First-principles data

| formula | symmetry | case | functional | remark | result | experimental value |
|---|---|---|---|---|---|---|
| GaAlO3 | R-3 | (11-20) surface, slab thickness = 4.9 Å | PBEsol | - | electron affinity 4.68 eV | - |
| MgAg | R-3m | (11-20) surface, slab thickness = 4.5 Å | LDA | - | average nearest-neighbor distance 2.779 Å; distance between the top and bottom atomic planes of the slab 3.114 Å; shortest interatomic contact 2.689 Å | - |
| TaWN2 | Pmm2 | neutral interstitial H, 24 atoms per supercell, pure elements as reference | r2SCAN+D3(BJ)+SOC | doubtful: it includes the strain energy of another functional's geometry | E_f 1.47 eV | - |
| boron arsenide (BAs) | P63/mmc | free-standing 2D crystal, 3L | LDA | - | electron affinity 5.18 eV | - |
| Cd8S4Te3Se | P3m1 | - | RPBE | - | theoretical largest E_g near the Fermi energy 0.332 eV; theoretical energy gap between occupied and unoccupied states 0.332 eV | - |
| In2NP | P3m1 | - | PBE | - | mean atomic volume 21.0 Å^3/atom | - |
| silica (SiO2) | Cc | (0 1 0) surface, slab thickness = 13.2 Å | LDA | doubtful: it includes the strain energy of another functional's geometry | E_surf 1.92 J/m2 | SiO2 (phase not stated): mean surface energy = 0.287 J/m² |
| LaYAl2O6 | R32 | neutral O monovacancy (6-fold site), 40 atoms per supercell, pure elements as reference | MACE-MPA-0 (machine-learned potential) | - | E_f 6.27 eV | - |
| LuGa3 | Pm-3m | (1 1 1) surface, slab thickness = 12.0 Å | LDA | - | density of states within about 0.2 eV of the Fermi energy 0.378 states/eV per atom | - |
| CsCl-type LiAg | Pm-3m | (110) surface, 9.0 Å film | revPBE | doubtful: it includes the strain energy of another functional's geometry | E_surf 0.52 J/m2 | - |
| indium (In) | Im-3m | (1 1 1) surface, slab thickness = 9.9 Å | PBEsol | doubtful: it includes the strain energy of another functional's geometry | E_surf 0.39 J/m2 | In (I4/mmm): mean surface energy = 0.63 J/m² (generally measured just below the melting point) |
| rock-salt lutetium monoselenide | - | (1 1 0) surface, slab thickness = 9.8 Å | PBEsol | - | density of states within about 0.2 eV of the Fermi energy 0.703 states/eV per atom | - |
| Pt3S2Se4 | - | sheet | PET-OMAD-S (machine-learned potential) | - | formation energy per atom -0.38 eV per atom | - |
| MnSbSe3 | - | free-standing 2D crystal | PBE | not the ground state | total magnetic moment per atom 0.60 μ_B/atom | - |
| Ga3AlIn2Sb6 | Cm | - | PBEsol | doubtful: the cells may differ in a second way, such as a distortion that only some of them made, so their differences needn't come from the stated change | mean atomic volume 24.2 Å^3/atom | - |
| Ru2Cu3Al5 | C2/m | (1 0 0) surface, slab thickness = 12.1 Å | r²SCAN | - | density of states within about 0.2 eV of the Fermi energy 0.422 states/eV per atom | - |
| NbSiAs | P4/nmm | Cu substituting for Si, 1 in 8 | PBEsol | - | density of states within about 0.4 eV of the Fermi energy 0.328 states/eV per atom | - |
| SrHfNi2Bi2 | R3m | - | SevenNet-l3i5 (machine-learned potential) | - | K_0 41 GPa | - |
| YCBr | C2/m | - | PBE | doubtful: it includes the strain energy of another functional's geometry | formation energy per atom -1.20 eV per atom | - |
| ScIn2AlN4 | Cm | (0 1 0) surface, slab thickness = 5.1 Å | PET-OMAD-S+D3(BJ) (machine-learned potential) | - | E_surf 1.97 J/m2 | - |
| InAl4P5 | Cm | neutral Al monovacancy (site 2 of 4), 30 atoms per supercell | LDA | doubtful: the moment doesn't fit the electron count, so bands are partly filled on this k-mesh | M_tot per cell 1.374 μB; highest spin magnetic moment among all atomic sites 0.409 μB | - |
| W2MoS5Se | - | Bi on the S site (site 4 of 5) in a sheet, 1/15 substitution | WC | - | theoretical largest E_g near the Fermi energy 1.324 eV; theoretical energy gap between occupied and unoccupied states 0.047 eV | - |
| In6As5N | P31m | - | AM05 | - | theoretical energy gap between occupied and unoccupied states 0.000 eV | - |
| rutile manganese(II) fluoride | P42/mnm | Fe on the Mn site, 1/8 substitution | HSE06 | - | theoretical energy gap between occupied and unoccupied states 3.594 eV; M_tot per cell 1 μB; highest spin magnetic moment among all atomic sites 4.632 μB | - |
| C38-type manganese aluminum germanide | - | - | PBE | - | density of states within about 0.2 eV of the Fermi energy 0.498 states/eV per atom; spin polarisation near the Fermi level -38.90 %; highest spin magnetic moment among all atomic sites 1.817 μB | ordered moment = 1.4 μB (powder, for Mn, neutron diffraction) |
| calcium carbide (CaC2) | I4/mmm | (0 0 1) surface, slab thickness = 15.8 Å | LDA | doubtful: it includes the strain energy of another functional's geometry | E_surf 0.93 J/m2 | - |
| rock-salt PbSe | Fm-3m | (001) surface, 15.6 Å film | LDA | - | electron affinity 4.08 eV | PbSe (Fm-3m): electron affinity = 4.2 eV |
| InGaAlAs3 | P3m1 | (11-20) surface, 4.1 Å film | HSE06@PBE | - | ionization energy 5.71 eV | - |
| monoclinic GaTe | C2/m | sheet, 2 layers | PBE+D4 | doubtful: the k-mesh, or the interpolation on it, may be too coarse | theoretical lowest direct band-gap energy E_dir 1.055 eV | GaTe (C2/m): band gap = 1.67 eV (nanostructure, 4 layers, room-temperature photoluminescence peak) |
| NaLaTe2 | R-3m | (10-10) surface, slab thickness = 7.9 Å | r²SCAN | - | E_surf 0.69 J/m2 | - |
| WMoS3Se | P3m1 | neutral interstitial Li, 24 atoms per supercell, pure elements as reference | PBEsol | doubtful: it includes the strain energy of another functional's geometry | E_f -0.47 eV | - |
| wilkmanite (Ni3Se4) | C2/m | (110) surface, 10.4 Å film | PBE | - | average nearest-neighbor distance 2.352 Å; distance between the top and bottom atomic planes of the slab 9.149 Å; shortest interatomic contact 2.287 Å | - |